According to hybrid DFT (HSE06), the neutral point defect Cd_{Zn} (site 1 of 3) in Cd2Zn3S3Se2 (space group No. 8) (supercell of 30 atoms) has a calculated largest energy gap near the Fermi level of 1.737 eV and a calculated energy gap between occupied and unoccupied states of 1.737 eV.
At the DD-RSH-CAM level, a neutral S vacancy (site 1 of 4) in CdZn6S7 (space group C2) (28-atom cell) shows a calculated largest energy gap near the Fermi level of 3.350 eV and a calculated energy gap between occupied and unoccupied states of 3.350 eV.
At the hybrid DFT (HSE06) level, the point defect As_{S} in MgCu2SiS2Se2 (space group No. 5) (substituted fraction x = 1/8) shows a calculated largest energy gap near the Fermi level of 1.764 eV and a calculated energy gap between occupied and unoccupied states of 0.000 eV.
According to PBE0@PBE, the neutral point defect V_{Se} (site 3 of 3) in W2Mo2Se3Te5 (space group No. 156) (supercell of 36 atoms) has a calculated largest energy gap near the Fermi level of 1.424 eV and a calculated energy gap between occupied and unoccupied states of 1.424 eV.
According to hybrid DFT (HSE06), GaAl2P3 (space group No. 25) has a calculated largest energy gap near the Fermi level of 2.279 eV and a calculated energy gap between occupied and unoccupied states of 2.279 eV.
At the DFT-LDA level, the point defect In_{Cd} in Rb2CaCdF6 (space group No. 225) (substituted fraction x = 1/4) shows a calculated largest energy gap near the Fermi level of 3.922 eV and a calculated energy gap between occupied and unoccupied states of 0.000 eV.
Experiment gives undoped Cu3V2O8 (P-1) a band gap of 2.18 eV (powder, diffuse reflectance). According to r²SCAN+rVV10, the point defect Mn_{Cu} (4-fold site) in α-Cu3V2O8 (space group No. 2) (substituted fraction x = 1/6) has a calculated largest energy gap near the Fermi level of 0.731 eV and a calculated energy gap between occupied and unoccupied states of 0.000 eV.
At the hybrid DFT (HSE06) level, the point defect O_{N} (next to 4 Sc and 2 Y) in Y2Sc5AlN8 (space group No. 12) (substituted fraction x = 1/16) shows a calculated largest energy gap near the Fermi level of 1.283 eV and a calculated energy gap between occupied and unoccupied states of 0.000 eV.
According to HISS, In6AlN7 (space group No. 160) has a calculated largest energy gap near the Fermi level of 1.605 eV and a calculated energy gap between occupied and unoccupied states of 1.605 eV.
In the lab, undoped In2S3 (β, I41/amd) shows a band gap of 2.1 eV (indirect). According to r²SCAN+D3(BJ)-ATM, the point defect Ga_{In} in In2S3 (space group No. 167) (substituted fraction x = 1/12) has a calculated largest energy gap near the Fermi level of 1.038 eV and a calculated energy gap between occupied and unoccupied states of 1.038 eV.
According to hybrid DFT (HSE06), C substituting for N (site 4 of 4) in Mg2SnSiN4 (space group P21) (1 in 16) has a calculated largest energy gap near the Fermi level of 1.841 eV, a calculated energy gap between occupied and unoccupied states of 1.841 eV, a total magnetic moment per cell of 1 μB and a highest spin moment of any atom of 0.454 μB.
According to HISS, SrCu2B2O6 (space group No. 140) (remark: not the ground state; doubtful) has a calculated largest energy gap near the Fermi level of 4.394 eV.